Benchmark for InVTe2O8 (P21/c)

Density. Measurements give 5.391 g/cm³ (X-ray density). Calculations give 5.48 g/cm³ with r2SCAN+rVV10 and 5.48 g/cm³ with r2SCAN+U+rVV10.

Volume. Experiment gives 14.09 Å³/atom (200 K, diffraction). Calculations give 13.86 Å³/atom with r2SCAN+rVV10 and 13.86 Å³/atom with r2SCAN+U+rVV10.